{"compound": "B20 PdAl", "system": "+2% biaxial strain in the (001) plane", "method": "PET-MAD-S 1.6 (machine-learned potential)", "energy relative to the unstrained cell [meV/atom]": 8.519, "mean in-plane stress, positive in tension [GPa]": 4.595}
{"compound": "Nb5Al3", "space_group": "Cmmm", "system": "on the lattice of Nb5In3", "method": "HSE06", "theoretical band gap [eV]": 0.00}
{"compound": "TiTaNbRh", "space_group": "F-43m", "method": "LDA", "formation energy [eV/atom]": -0.37}
{"compound": "MgZn2WN4", "space_group": "I-42m", "method": "PBEsol", "shear modulus (Hill average) [GPa]": 63.15, "Young's modulus (Hill average) [GPa]": 166.1, "elastic constant C11 [GPa]": 214.9, "elastic constant C12 [GPa]": 119.4, "elastic constant C13 [GPa]": 122.1}
{"compound": "β-Si3N4", "system": "+3.38% shear strain between [0001] and [11-20]", "method": "HSE06", "mean distance to the nearest neighbour [Å]": 1.730, "shortest distance from Si to its first shell of neighbours [Å]": 1.728, "longest distance from Si to its first shell of neighbours [Å]": 1.738}
{"compound": "TiPtNiZn", "space_group": "I-4m2", "system": "-1.5% uniaxial strain along [100]", "method": "LDA", "remark": "doubtful: the average over energy may be far from the value at the Fermi level itself, and can even change the other way", "density of states within about 0.2 eV of the Fermi level [states/eV per atom]": 0.677}
{"compound": "Na2TlPS4", "space_group": "I-42m", "method": "r2SCAN", "volume [Å³/atom]": 25.0}
{"compound": "Ca2CdSi", "space_group": "Fm-3m", "method": "HSE06", "formation energy [eV/atom]": -0.33}
{"compound": "SnHfO3", "space_group": "R3m", "method": "PBEsol", "elastic constant C13 [GPa]": 80.25, "elastic constant C33 [GPa]": 153.9, "elastic constant C44 [GPa]": 47.50, "Poisson's ratio (Hill average)": 0.316, "longitudinal speed of sound in a polycrystal [km/s]": 4.989, "transverse speed of sound in a polycrystal [km/s]": 2.589}
{"compound": "Sn3PO4F3", "space_group": "R3", "method": "EV93", "theoretical band gap [eV]": 4.19, "experiment": "optical gap = 4.31 eV (at room temperature, by diffuse reflectance, on a powder)"}
{"compound": "Nb5Ni", "space_group": "Cmmm", "system": "at 10 GPa", "method": "r2SCAN", "volume [Å³/atom]": 15.9, "experiment": "Nb5Ni (Fd-3m) at ambient pressure: volume = 16.44 Å³/atom (diffraction)"}
{"compound": "CuAgAl2O4", "space_group": "P-3m1", "system": "2 + 2 superlattice", "method": "r2SCAN", "density [g/cm³]": 5.747, "mean distance to the nearest neighbour [Å]": 1.918, "lattice constant a [Å]": 2.863, "lattice constant c [Å]": 23.56, "mean distance from Ag to its 2 nearest neighbours [Å]": 2.110, "mean distance from Cu to its 2 nearest neighbours [Å]": 1.866}